LaCrAsO (P4/nmm): theory against experiment

Resistivity at 300 K: measured: 3800 μΩ cm (polycrystal, 300 K, four-probe) | calculated: PBEsol 91 μΩ cm
Volume: measured: 18.34 Å³/atom (300 K, diffraction) | calculated: r2SCAN 18.9 Å³/atom